DFT results

DFT-PBEsol predicts that Ba2P2O7 (C2/m) has a mean atomic volume of 16.5 Å3/atom. In experiments on Ba2P2O7 (Pnma), the volume is 16.36 Å³/atom (296 K, diffraction).

MACE-MPA-0 (machine-learned potential) predicts that Be2IrZnO6 (R-3) has a mean atomic volume of 9.8 Å3/atom.

rVV10 gives TaSn$_3$SSe$_7$ (No. 156) (-0.5% (0001) biaxial strain) a mean atomic volume of 25.5 Å3/atom.

DFT-r2SCAN predicts that CsGaCl3 (Pm-3m) (started as Pm-3m) has a mean atomic volume of 27.2 Å3/atom.

HSE06+D3(BJ) gives Zr$_2$TaS$_5$Te (No. 8) (-1% (001) biaxial strain) a mean atomic volume of 21.2 Å3/atom.

rigid-ion Morse (force field) gives Mg4ScAlO7 (P63/mmc) a mean atomic volume of 11.4 Å3/atom.

DFT-r2SCAN predicts that Cu$_2$Ge$_2$SSe$_3$ (No. 65) has a mean atomic volume of 18.4 Å3/atom.

SevenNet-l3i5 (machine-learned potential) predicts that CaGaAsO (No. 186) has a mean atomic volume of 19.2 Å3/atom.

rVV10 gives Hf5SSe9 (P3m1) a mean atomic volume of 25.5 Å3/atom.

rev-vdW-DF2 predicts that La2SnBr2 (P-3m1) has a mean atomic volume of 34.9 Å3/atom.

SCAN gives TiCo$_2$NiSi$_5$ (No. 156) (ε_[11$\bar{2}$0] = +1.6%, uniaxial) a mean atomic volume of 13.2 Å3/atom.

DFT (LDA) predicts that UCuSb$_2$ (No. 129) has a mean atomic volume of 20.9 Å3/atom.

DFT-PBEsol gives Fe$_6$InGaB (No. 174) (FM) a mean atomic volume of 11.9 Å3/atom.

PET-MAD-S 1.6 (machine-learned potential) predicts that MgCd3Se4 (C2/m) has a mean atomic volume of 22.4 Å3/atom.

PET-OMat-S (machine-learned potential) predicts that Mg$_4$SSe$_2$Te (No. 21) (ε_[001] = -0.8%, uniaxial) has a mean atomic volume of 27.6 Å3/atom.

DFT-PBEsol predicts that Rb2LiSbF6 (Fm-3m) has a mean atomic volume of 15.8 Å3/atom.

SevenNet-l3i5 (machine-learned potential) predicts that Pt3AgCu4 (Pmm2) has a mean atomic volume of 14.1 Å3/atom.

PET-OMat-S+D3(BJ) (machine-learned potential) predicts that K2PbBr6 (I4/m) has a mean atomic volume of 33.2 Å3/atom.

rVV10 gives C$_6$H$_8$I$_4$Hg$_2$N$_2$ (No. 2) a mean atomic volume of 17.6 Å3/atom.

DFT-PBEsol gives Mg$_2$Ag$_3$PdAl$_4$ (No. 1) a mean atomic volume of 16.8 Å3/atom.

DFT-r2SCAN gives Nb2AlGa (Fdd2) a mean atomic volume of 16.6 Å3/atom.

rev-vdW-DF2 gives zirconium molybdate (ZrMo$_2$O$_8$) (No. 164) (at 1.5 GPa) a mean atomic volume of 13.9 Å3/atom. Experimentally, ZrMo2O8 (C2/c) at ambient pressure has a volume of 13.00 Å³/atom (diffraction).

PET-OMAD-S (machine-learned potential) predicts that Ni$_2$Al$_3$ (No. 194) (at 6 GPa) has a mean atomic volume of 13.9 Å3/atom.

rev-vdW-DF2 gives Sc$_3$Pd$_2$Sn$_4$ (No. 174) a mean atomic volume of 21.9 Å3/atom.